Computed values

compound  symmetry  case  theory  remark  result  lab value
alpha-AgAlO2  -  +0.8% isotropic strain within the (10-10) plane  B1WC  -  volume 11 Å³/atom  unstrained AgAlO2 (P63/mmc): volume = 11.09 Å³/atom (diffraction)
Li2MgCl4  Cmmm  -  SCAN+rVV10  -  energy of formation -2.2 eV/atom  -
PtIn6  P4/mmm  -  GGA-PBEsol  -  energy of formation -0.1 eV/atom  -
Ga4PAs2Sb  P-42m  -  HSE06  doubtful: it includes the strain energy of another functional's geometry  energy of formation -0.4 eV/atom  -
CrRh4  I4/m  -  r²SCAN  -  energy of formation -0.1 eV/atom  -
SrRu2As2  I4/mmm  -  r2SCAN+rVV10  -  theoretical band gap 0.0 eV  band gap = 0 eV (a metal, no gap)
V2CuSi  P4/mmm  -  HISS  -  elastic constant C33 356.6 GPa; elastic constant C44 123.7 GPa; Poisson's ratio (Hill average) 0.350  -
LaAlGe  I41md  -  PET-OMat-S (machine-learned potential)  -  lowest optical phonon at the zone centre (negative if imaginary) 80.25 cm⁻¹  -
Be2Cd2Se3S  Cm  -  r²SCAN  -  volume 21 Å³/atom  -
CsLiZnSe2  I-4m2  -  r²SCAN  -  hole mass (harmonic mean over directions) 0.634 m_e  -
Hf8CN  Fm-3m  on the lattice of Ti8CN  HSE06  -  lowest optical phonon at the zone centre (negative if imaginary) 36.18 cm⁻¹  -
Ti6IrPd  I4/mmm  -  GGA-PBEsol  -  elastic constant C33 197.3 GPa; elastic constant C44 93.36 GPa; Poisson's ratio (Hill average) 0.311; longitudinal speed of sound in a polycrystal 5.590 km/s; transverse speed of sound in a polycrystal 2.926 km/s; elastic Debye temperature 390.3 K  -
Ta2NiAl3  P63/mmc  pressurized to 10 GPa  PBEsol+DMFT  -  largest lasting moment of a d shell in the paramagnet 0.027 μB; largest instantaneous moment of a d shell 0.985 μB; mass enhancement of the quasiparticles 1.058  -
Al3NAs2  P3m1  -  PET-OMat-S (machine-learned potential)  -  volume 19 Å³/atom  -
BaSe3  P-421m  -  PET-MAD-S 1.6 (machine-learned potential)  -  mean lattice thermal conductivity at 300 K 0.897 W/(m K); lattice thermal conductivity across the c axis at 300 K 0.905 W/(m K); lattice thermal conductivity along the c axis at 300 K 0.880 W/(m K); mean lattice thermal conductivity at 300 K with a single isotope of each element 0.900 W/(m K)  thermal conductivity = 1.07 W/(m K) (polycrystal, 295 K, total thermal conductivity of a semiconductor)
CdSnZn2Te4  I-4  +1.5% axial strain in the [001] direction  r2SCAN+D3(BJ)-ATM  -  theoretical band gap 0.6 eV  -
Sr4SbBr5  C2/m  -  r²SCAN  -  mean distance from Sr to its 6 nearest neighbours 3.178 Å  -
epsilon-Ti2N  P42/mnm  -2% biaxial strain in the (110) plane  GGA-PBEsol  -  strain normal to the (110) plane 1.015 %  -
MgPtAgIn  F-43m  -  r²SCAN  -  volume 18 Å³/atom  -
ordered AlAs0.75Sb0.25  P-4m2  -  r2SCAN+SOC  -  volume 24 Å³/atom  -
ZrTi2AgN  P4/mmm  -1% uniaxial strain along [110]  PET-OMAD-S (machine-learned potential)  -  energy relative to the unstrained cell 1.099 meV/atom; uniaxial stress, positive in tension -2.305 GPa  -
MgZn3S2Se2  Pm  -  r²SCAN  -  energy of formation -1.1 eV/atom  -
Ca3SbIBr2  P4/mmm  -  r²SCAN  -  hole mass (harmonic mean over directions) 0.351 m_e  -
Au2In  Fd-3m  -  HISS  -  theoretical band gap 0.0 eV  -